formula; space group; system; method; remark; calculated VBM–CBM gap [eV]; experimental value
Ga4In4SSe7; P3m1, trigonal; -; PBEsol+D3(BJ); -; 0.48; -
ZB indium(III) phosphide; -; -; GLLB-SC; -; 1.37; band gap 1.34 eV (zincblende, 300 K)
beta-silver bismuth selenide; -; +2.4% (11-20) biaxial strain; LDA; doubtful: the gap is so narrow that the bands may be crossed or inverted; 0.03; unstrained AgBiSe2 (P-3m1): band gap 0.6 eV (at an unstated temperature)
tantalum monocarbide (TaC); P-6m2, hexagonal; at the lattice parameters of MoC; BLYP; -; 0.00; -
orthorhombic lanthanum borate; -; pressure: 1.5 GPa; HSE; -; 6.83; -
antimony(III) telluride (Sb2Te3); R-3m, rhombohedral; -; PBE+D3(BJ); -; 0.00; band gap 0.3 eV (300 K)
In3Ni2; P-3m1, trigonal; +2% biaxial strain parallel to (0001), zero out-of-plane strain; LDA; -; 0.00; -
Zn2STe; R3m; -; GGA-PBEsol; -; 0.27; ZnS0.5Te0.5 (alloy): band gap 2.36 eV
TiZrBa2O6; Fm-3m, cubic; -0.5% axial strain in the [110] direction; rev-vdW-DF2; -; 2.41; unstrained TiZrBa2O6 (alloy, Pm-3m): band gap 3.3 eV (diffuse reflectance)
Pb2CGe; P3m1, trigonal; -; PBE+D3; -; 0.00; -
TiCuRbN2; P-4m2, tetragonal; -; GW (G0W0@LDA); -; 1.36; -
PdMn; P4/mmm; -; revPBE; not the ground state; 0.00; -